DFT results

| Formula | Symmetry | Case | Functional | Remark | Calculated VBM–CBM gap [eV] | expt. |
|---|---|---|---|---|---|---|
| titanium niobium oxide TiNbO4 | Cmmm | (010)-oriented surface, 10.1 Å film | GGA-PBE | - | 0.00 | - |
| gallium aluminum oxide GaAlO3 | R-3 | - | HSE06@PBE | - | 5.47 | GaAlO3 (alloy, R-3c): band gap 6.45 eV (film, XPS energy-loss onset) |
| β-anhydrous magnesium chloride | P-3m1 | free-standing 2D crystal, 3 layers | PBE0 | - | 7.72 | bulk MgCl2 (R-3m): band gap 7.5 eV (estimated from Cl K X-ray emission and absorption spectra) |
| intermetallic Ti2FeCo | P4/mmm | - | AM05 | - | 0.00 | - |
| titanium trisulphide | - | free-standing 2D crystal | r²SCAN | - | 0.53 | - |
| GeSiN2O | Cm | - | HSE03 | - | 4.75 | - |
| boron nitride | P-6m2 | free-standing 2D crystal, 1 layer | LDA | - | 4.50 | BN (P-6m2): optical gap 5.83 eV (film, 1 layer, UV-vis absorption) |
| In2GaSb3Te9 | - | free-standing 2D crystal | LDA | doubtful: the gap is so narrow that the bands may be crossed or inverted | 0.11 | - |